First-principles data

[DFT-r2SCAN] orthorhombic Sr2Ca2As2O [Imm2, orthorhombic], fixed Sr2Ca2Sb2O cell (remark: without LO-TO splitting): highest Γ-point phonon frequency = 344 cm-1
[MACE-MPA-0 (machine-learned potential)] orthorhombic NiCoF2Cl2 [Cmmm, orthorhombic]: cell volume per atom = 16 Å^3/atom
[PET-OMAD-S (machine-learned potential)] Ru, (10-10) in-plane biaxial strain of -1.5%: strain energy per atom = 13.60 meV atom⁻¹, ⟨σ∥⟩ (tension positive) = -11.29 GPa
[HSE06@PBE] orthorhombic KNbO3 [Amm2, orthorhombic], (100) in-plane biaxial strain of -1%: theoretical energy gap = 3.7 eV
[DFT (LDA)] hexagonal MgSe2 [P63/mmc, hexagonal]: cell volume per atom = 24 Å^3/atom
[mBJ] rhombohedral Hf3Si3N8 [R3, rhombohedral]: electron effective mass m* = 0.96 m₀
[HSE06@PBE] InAlPAs [P3m1], -1.6% biaxial strain in the (0001) plane: theoretical energy gap = 1.3 eV
[MACE-MPA-0 (machine-learned potential)] wurtzite ZnTe: cell volume per atom = 30 Å^3/atom [expt.: volume = 27.59 Å³/atom (diffraction)]
[DFT-r2SCAN] Ge2VSbS5 [P3m1]: largest on-site spin moment = 1.944 μB
[MACE-MPA-0+D3(BJ) (machine-learned potential)] orthorhombic Zr3GeO8 [Cmmm, orthorhombic]: Voigt–Reuss–Hill shear modulus = 84.92 GPa, E_Hill = 221.7 GPa, νH = 0.305, aggregate compressional wave velocity VP = 7.505 km/s, polycrystalline transverse sound velocity = 3.974 km/s, θD from the mean sound velocity = 574.4 K
[DFT-PBE] TaTe2, two-dimensional (2D) nanosheet, isotropic in-plane strain of +3%: D(E) averaged from about 0.2 eV below to about 0.2 eV above EF = 0.897 states/eV per atom, strain energy per atom = 21.33 meV atom⁻¹, mean normal membrane stress (tension positive) = 2.714 N/m
[DFT-PBE] InCl, two-dimensional (2D) nanosheet, fixed InBr cell: IP = 5.5 eV
[DFT-r2SCAN] quartz (SiO2) [P3221, trigonal]: ΔHf = -3.1 eV atom⁻¹ [expt.: formation enthalpy = -910.94 kJ/mol (alpha, 298 K)]
[DFT-r2SCAN] ZrGeSi2O8 [C2/m], +0.8% biaxial strain in the (001) plane: electron effective mass m* = 1.13 m₀
[DFT-PBE] rhombohedral ordered Ga0.5Sc0.5N [R-3m, rhombohedral]: cell volume per atom = 11 Å^3/atom
[DFT-PBEsol] hexagonal ordered W0.125Mo0.875N [P-6m2, hexagonal], uniaxially strained by -2% along [1-100]: lattice parameter a = 2.795 Å, unit-cell parameter c = 22.73 Å, crystal density = 10.32 g/cc, average nearest-neighbor distance = 2.129 Å, shortest bond length from Mo to its first coordination sphere = 2.114 Å, maximum distance from Mo to its first-shell neighbors = 2.225 Å
[DFT-PBE] Tl3PBr6 [Fm-3m], at 0.5 GPa: lattice parameter a = 11.20 Å, crystal density = 5.310 g/cc, average nearest-neighbor distance = 2.893 Å, shortest bond length from Br to its first coordination sphere = 2.565 Å, maximum distance from Br to its first-shell neighbors = 2.565 Å, volume change = -2.653 %
[DFT-PBEsol] Bi2TiAlO6 [Amm2], +2% uniaxial strain along [010], other dimensions held: theoretical energy gap = 0.0 eV
[DFT-PBEsol] hexagonal Mn6GaSn [P-6m2, hexagonal], uniaxially strained by -0.8% along [0001]: strain averaged over the two transverse directions = 0.160 %
[DFT (LDA)] orthorhombic RbKS3 [Cmc21, orthorhombic], uniaxially strained by +1.5% along [001]: theoretical energy gap = 1.1 eV
[MACE-MPA-0 (machine-learned potential)] cubic NbO [Pm-3m, cubic], +2% biaxial strain in (001), no Poisson relaxation: strain energy per atom = 17.52 meV atom⁻¹, ⟨σ∥⟩ (tension positive) = 10.41 GPa
[DFT-PBE] WMo2Si6 [C222], -3% biaxial strain in the (001) plane: lattice parameter a = 4.482 Å, b lattice parameter = 7.756 Å, unit-cell parameter c = 6.757 Å, crystal density = 7.695 g/cc, average nearest-neighbor distance = 2.558 Å, shortest bond length from Mo to its first coordination sphere = 2.575 Å
[HSE06@PBE] tetragonal PF4Br [P4/nmm, tetragonal]: theoretical energy gap = 3.8 eV
[DFT-PBEsol] rhombohedral ordered LiTa0.5Nb0.5O3 [R3, rhombohedral], uniaxially strained by -1.5% along [0001]: lattice parameter a = 5.160 Å, unit-cell parameter c = 13.59 Å, crystal density = 6.101 g/cc, average nearest-neighbor distance = 1.932 Å, shortest bond length from Nb to its first coordination sphere = 1.900 Å, maximum distance from Nb to its first-shell neighbors = 2.074 Å